Simulation summary

Crystal  Symmetry  expt.  Theory  Result
Gd2Rh3Ir  R-3m  -  DFT (r2SCAN)  density 12.67 g/cm³; energy relative to the most stable decomposition products -4 meV atom⁻¹; cohesion energy 6.01 eV per atom; total density of states (TDOS) at E_F 0.47 per eV per atom
Cl4CuMn  C2/c  -  DFT (r2SCAN)  density 3.16 g/cm³; energy relative to the most stable decomposition products 17 meV atom⁻¹; cohesion energy 3.22 eV per atom
Cu4Mn3O8  P2/m  -  DFT (PBEsol)  magnetization M 0.48 Bohr magnetons per atom
Fe2LiP2  I4/mmm  -  DFT (PBE)  volume 12.8 Å³ per atom
KSrPdSb  Ama2  -  hybrid DFT (HSE06)  calculated energy gap 0.65 eV
CaCu5-type Ni5Y  -  -  DFT (r2SCAN)  max. atomic moment 0.51 Bohr magnetons; J_s 0.28 T; magnitude of the spin polarization at the Fermi level 52 %; energy of the lowest non-ferromagnetic order relative to the ferromagnetic state 28 meV per magnetic atom
FeO8RbSe2  P-3  -  r²SCAN+U  density 3.79 g/cm³
K6Pb7Tl2  P1  -  DFT (r2SCAN)  magnetization M 0.00 Bohr magnetons per atom
Li5Zn6Sc3S13  P3m1  -  DFT (r2SCAN)  formation energy -1.47 eV per atom
alpha-aluminum(III) oxide  R-3c  volume 8.48 Å³/atom (diffraction)  DFT (PBE)  volume 8.8 Å³ per atom
KSbSn  P63mc  -  rev-vdW-DF2  magnetization M 0.00 Bohr magnetons per atom
NiO3Rb3  C2/m  -  DFT (r2SCAN)  formation energy -1.29 eV per atom